We ran DFT (PBEsol) on Pb replacing Mg (site 1 of 2) in clinopyroxene MgGeO₃ (12.5% Pb doping) and found that its calculated widest gap near the Fermi level is 1.710 eV and its calculated gap between filled and empty levels is 1.710 eV. Experiment gives undoped MgGeO3 (Pbca) an optical gap of 5.68 eV (polycrystal, 295 K, diffuse reflectance).